Simulation summary

According to r2SCAN+rVV10, lead metatantalate (P-31m) has an average volume per atom of 14 A^3/atom.
According to DFT (r2SCAN), K2BeB2O5 (C2) has an average volume per atom of 13 A^3/atom.
According to r2SCAN+rVV10, Tl3SbS3 (R3m) has an average volume per atom of 28 A^3/atom.
According to DFT (r2SCAN), Ba3Pd2Bi2S (R-3m) has an average volume per atom of 32 A^3/atom.
According to r2SCAN+rVV10, K2CuAs (Cmcm) has an average volume per atom of 27 A^3/atom.
At the DFT (r2SCAN) level, CuInCl2 (I-4m2) shows an average volume per atom of 23 A^3/atom.
At the DFT-PBEsol level, BaFe2N2 (Ibam) shows an average volume per atom of 16 A^3/atom.
At the DFT-PBEsol level, HfCu2Si2 (I4/mmm) shows an average volume per atom of 14 A^3/atom.
According to DFT (r2SCAN), KRu2Ge2 (Fddd) has an average volume per atom of 21 A^3/atom.
At the r2SCAN+rVV10 level, Cs2BaH4 (P4_2/ncm) shows an average volume per atom of 29 A^3/atom.
At the optB86b-vdW level, WMoTe3Se (Pm) shows an average volume per atom of 24 A^3/atom.
According to hybrid DFT (HSE06), diindium trisulfide (Cm) has an average volume per atom of 31 A^3/atom. In experiments on In2S3 (R-3c), the volume is 21.83 Å³/atom (diffraction).
According to DFT (r2SCAN), TiBeB (Imma) has an average volume per atom of 10 A^3/atom.
According to r2SCAN+rVV10, PbHgSb2Te4 (R-3m) has an average volume per atom of 32 A^3/atom.
At the DFT (r2SCAN) level, LiNiZnGe (F-43m) shows an average volume per atom of 12 A^3/atom.
At the r2SCAN+rVV10 level, RbTlCr2O8 (C2/m) shows an average volume per atom of 16 A^3/atom.
According to DFT (r2SCAN), NaCaPt2P2 (P-3m1) has an average volume per atom of 20 A^3/atom.
At the DFT (r2SCAN) level, CuTi2N3 (R-3m) shows an average volume per atom of 11 A^3/atom.
According to r2SCAN+U, perovskite TlCrO3 has an average volume per atom of 11 A^3/atom.
According to hybrid DFT (HSE06), SrHgO2 (R-3m) has an average volume per atom of 20 A^3/atom. Experiment gives SrHgO2 (P3221) a volume of 20.14 Å³/atom (diffraction).
At the r2SCAN+rVV10 level, ScCuP2 (P4/nmm) shows an average volume per atom of 15 A^3/atom.
At the DFT (r2SCAN) level, Li2Cu3Be (P4/mmm) shows an average volume per atom of 12 A^3/atom.
According to optB86b-vdW, SnO (Pnma) has an average volume per atom of 19 A^3/atom. Experiment gives SnO (P4/nmm) a volume of 17.46 Å³/atom (diffraction).
At the DFT (r2SCAN) level, Mg2HfRu2 (I4/mmm) shows an average volume per atom of 17 A^3/atom.